Calculated properties

Calculations on Ba2AuO2Br (R-3m) with r2SCAN+rVV10 yield a theoretical least direct gap of 2.50 eV.
With r2SCAN+rVV10, we obtain for Br$_{4}$CaKNa (Imma, no. 74) a theoretical least direct gap of 4.87 eV.
Calculations on beta-O$_{3}$Te with r2SCAN+rVV10 yield a volume of 11.3 Å³/atom. Experiment gives it a volume of 11.27 Å³/atom (diffraction).
Calculations on Co$_{2}$Cs$_{3}$Fe$_{2}$O$_{8}$ (P1, no. 1) with r2SCAN+U yield an energy above competing phases of 47 meV/atom.
Calculations on BaCuFSe (P4/nmm, no. 129) with r2SCANh yield an energy of formation of -2.32 eV/atom.
Calculations on CrMoF6 (P321) with r2SCAN+U yield a volume of 13.0 Å³/atom.
With r2SCAN+rVV10, we obtain for CuRbSb$_{2}$Te$_{4}$ (Cmcm, no. 63) a density of 5.82 g/cm³ and a cohesive energy of 2.90 eV/atom.
With GGA-PBE, we obtain for CrCoB2 (Pmmn) an energy of formation of -0.46 eV/atom.
With HSE06, we obtain for FeO$_{8}$Sb$_{2}$V (Imm2, no. 44) a band gap by HSE06 of 1.45 eV.
With GGA-PBE, we obtain for S$_{4}$SrU$_{2}$ (I$\bar{4}$2d, no. 122) an energy of formation of -1.57 eV/atom.
Calculations on Al$_{2}$LiRh (Fm$\bar{3}$m, no. 225) with r²SCAN yield a density of 5.05 g/cm³, an energy above competing phases of -30 meV/atom, a cohesive energy of 4.29 eV/atom and a states at Fermi level of 0.35 per eV per atom.
Calculations on BrCl$_{5}$Rb$_{3}$Sb (P1, no. 1) (non-spin-polarized) with r2SCAN+rVV10 yield a volume of 34.5 Å³/atom.
With GGA-PBE, we obtain for Ba$_{2}$ClInO$_{3}$ (P4/nmm, no. 129) an energy of formation of -2.29 eV/atom.
Calculations on SrAl2Sn2 (P-3m1) with r²SCAN yield a net moment of 0.00 μB/atom.
With r2SCAN+U, we obtain for VReF6 (R-3) an energy of formation of -2.61 eV/atom.
With r2SCAN+rVV10, we obtain for I$_{5}$LiNa$_{4}$ (Immm, no. 71) an energy of formation of -1.44 eV/atom.